Calculated properties

trithallium phosphate (#173), substitutional Sb on the P site, 1 out of 4 by HISS -> calculated largest E$_g$ near the Fermi energy 3.704 eV, calculated occupied-unoccupied gap 3.704 eV
FeSi2 (Cmce), W substituting for Fe (site 2 of 2), 1 in 8 by AM05 -> calculated largest E$_g$ near the Fermi energy 0.320 eV, calculated occupied-unoccupied gap 0.320 eV; vs experiment: undoped FeSi2 (orthorhombic β, Cmce): band gap = 0.85 eV (298 K, direct)
W$_3$S$_4$Te$_2$ (#8), substitutional Mo on the W site (next to 5 S and 1 Te), 1 out of 9 by LC-ωPBE -> calculated largest E$_g$ near the Fermi energy 5.192 eV, calculated occupied-unoccupied gap 5.192 eV
phosphonium bromide (#129) by PBEsol0 -> calculated largest E$_g$ near the Fermi energy 5.951 eV, calculated occupied-unoccupied gap 5.951 eV
InAl$_3$N$_3$P (#6) by DFT-HSE06 -> calculated largest E$_g$ near the Fermi energy 0.718 eV, calculated occupied-unoccupied gap 0.718 eV
Hg3Zn2Se2Te3 (Cm), neutral Hg-on-Zn antisite (next to 2 Se and 2 Te), 30-atom cell by DFT-HSE06 -> calculated largest E$_g$ near the Fermi energy 0.355 eV, calculated occupied-unoccupied gap 0.355 eV
Cu2HgSiSe4 (Pmn21), Nb substituting for Si, 1 in 4 by HSEsol (remark: doubtful) -> calculated largest E$_g$ near the Fermi energy 0.651 eV
CsLi$_2$Br$_3$ (#115) by DFT-HSE06 -> calculated largest E$_g$ near the Fermi energy 5.771 eV, calculated occupied-unoccupied gap 5.771 eV
magnesium orthovanadate (#64), substitutional Co on the vanadium site, 1 out of 4 by CAM-B3LYP -> calculated largest E$_g$ near the Fermi energy 6.046 eV, calculated occupied-unoccupied gap 6.046 eV; vs experiment: undoped Mg3V2O8 (Cmce): optical gap = 3.85 eV (fundamental absorption boundary, optical absorption)
rock-salt indium mononitride (#225) by DD-r2SCANH -> calculated largest E$_g$ near the Fermi energy 1.118 eV, calculated occupied-unoccupied gap 1.118 eV; vs experiment: InN (P63mc): band gap = 0.7 eV (photoluminescence)
hexagonal potassium lithium sulphate, neutral vacancy on the O sublattice (2-fold site), calculated in a cell of 42 atoms by DFT-HSE06 -> calculated largest E$_g$ near the Fermi energy 5.956 eV, calculated occupied-unoccupied gap 5.956 eV
iron trigallide (#136) by mTASK -> calculated largest E$_g$ near the Fermi energy 0.674 eV, calculated occupied-unoccupied gap 0.674 eV
Ag$_2$Bi$_2$O$_2$SSe (#99), substitutional Pb on the Bi site (site 2 of 2), 1 out of 8 by HSE06+D3(BJ) -> calculated largest E$_g$ near the Fermi energy 1.192 eV, calculated occupied-unoccupied gap 0.000 eV
ordered SnSe$_{0.25}$Te$_{0.75}$ (#13), neutral Te-on-Se antisite, calculated in a cell of 32 atoms by M06-SX (remark: doubtful: the cells may differ in a second way, such as a distortion that only some of them made, so their differences needn't come from the stated change) -> calculated largest E$_g$ near the Fermi energy 0.259 eV, calculated occupied-unoccupied gap 0.259 eV
PtNi$_3$O$_6$ (#146), neutral Pt-on-Ni antisite (site 1 of 3), calculated in a cell of 40 atoms by DFT-HSE06 -> calculated largest E$_g$ near the Fermi energy 1.408 eV, calculated occupied-unoccupied gap 1.408 eV, net spin magnetization integrated over the cell 0.000 μ_B, highest spin magnetic moment among all atomic sites 1.715 μ_B
SrMg2F6 (P-31m), Cu substituting for Mg, 1 in 6 by DD-r2SCANH -> calculated largest E$_g$ near the Fermi energy 11.36 eV, calculated occupied-unoccupied gap 11.36 eV, net spin magnetization integrated over the cell 1 μ_B, highest spin magnetic moment among all atomic sites 0.907 μ_B
Ga3BP4 (Amm2), In substituting for B, 1 in 4 by GW (G0W0@r2SCAN) -> calculated largest E$_g$ near the Fermi energy 1.866 eV, calculated occupied-unoccupied gap 1.866 eV
In3GaAl4P8 (P3m1), Ge substituting for Al (site 2 of 4), 1 in 12 by DFT-HSE06 (remark: doubtful) -> calculated largest E$_g$ near the Fermi energy 0.669 eV, net spin magnetization integrated over the cell 1 μ_B
Cu2HgSiS2Se2 (C2), neutral S vacancy, 32-atom cell by DFT (LDA) -> calculated largest E$_g$ near the Fermi energy 0.332 eV, calculated occupied-unoccupied gap 0.332 eV
Cs$_3$SO$_4$F (#215) by DFT-HSE06 -> calculated largest E$_g$ near the Fermi energy 6.256 eV, calculated occupied-unoccupied gap 6.256 eV
Mo2S3Se (P-6m2) by DD-r2SCANH -> calculated largest E$_g$ near the Fermi energy 1.200 eV, calculated occupied-unoccupied gap 1.200 eV; vs experiment: Mo2S3Se (alloy, P63/mmc): optical gap = 1.79 eV (1 layer, photoluminescence)
In2Si2O7 (Fd-3m), Cd substituting for In, 1 in 8 by DFT-HSE06 -> calculated largest E$_g$ near the Fermi energy 3.374 eV, calculated occupied-unoccupied gap 0.000 eV, net spin magnetization integrated over the cell 1 μ_B, highest spin magnetic moment among all atomic sites 0.134 μ_B
ZnAl$_2$SeTe$_3$ (#1), neutral vacancy on the Zn sublattice, calculated in a cell of 35 atoms by optB88-vdW -> calculated largest E$_g$ near the Fermi energy 1.687 eV, calculated occupied-unoccupied gap 0.000 eV
hexagonal LaBr3 (P63/m), neutral Br vacancy, 24-atom cell by HSE12s -> calculated largest E$_g$ near the Fermi energy 3.717 eV, calculated occupied-unoccupied gap 0.805 eV, net spin magnetization integrated over the cell 1 μ_B, highest spin magnetic moment among all atomic sites 0.152 μ_B; vs experiment: undoped LaBr3 (P63/m): band gap = 5.9 eV
CaB$_2$S$_4$ (#9), neutral B-on-S antisite (site 2 of 4), calculated in a cell of 42 atoms by DSH -> calculated largest E$_g$ near the Fermi energy 2.357 eV, calculated occupied-unoccupied gap 2.357 eV, net spin magnetization integrated over the cell 1 μ_B
orthorhombic copper cadmium germanium sulfide by DFT-PBEsol -> calculated largest E$_g$ near the Fermi energy 0.429 eV, calculated occupied-unoccupied gap 0.429 eV; vs experiment: band gap = 2.05 eV (orthorhombic)
KTlCl$_2$ (#166), neutral vacancy on the K sublattice, calculated in a cell of 28 atoms by DFT-HSE06 -> calculated largest E$_g$ near the Fermi energy 4.317 eV, calculated occupied-unoccupied gap 0.051 eV, net spin magnetization integrated over the cell 1 μ_B, highest spin magnetic moment among all atomic sites 0.075 μ_B
fluorite calcium difluoride, substitutional Hf on the Ca site, 1 out of 8 by GW (G0W0@r2SCAN) -> calculated largest E$_g$ near the Fermi energy 7.976 eV, calculated occupied-unoccupied gap 1.847 eV; vs experiment: undoped CaF2 (fluorite, Fm-3m): band gap = 12.0 eV
rhombohedral Ba$_2$BiTaO$_6$, substitutional Ir on the Bi site, 1 out of 4 by DFT-PBEsol -> calculated largest E$_g$ near the Fermi energy 1.331 eV, calculated occupied-unoccupied gap 1.331 eV; vs experiment: Ba2BiTaO6 (R-3): band gap = 3.2 eV (film, 40 nm, optical absorption)
AgC$_2$N$_2$H$_4$S (#2) by DFT-HSE06 -> calculated largest E$_g$ near the Fermi energy 4.303 eV, calculated occupied-unoccupied gap 4.303 eV
Cd$_3$Zn$_3$S$_4$Te$_2$ (#8) by HISS+SOC -> calculated largest E$_g$ near the Fermi energy 1.478 eV, calculated occupied-unoccupied gap 1.478 eV
ordered HfS$_{0.75}$Se$_{1.25}$ (#6) by optB88-vdW -> calculated largest E$_g$ near the Fermi energy 0.582 eV, calculated occupied-unoccupied gap 0.582 eV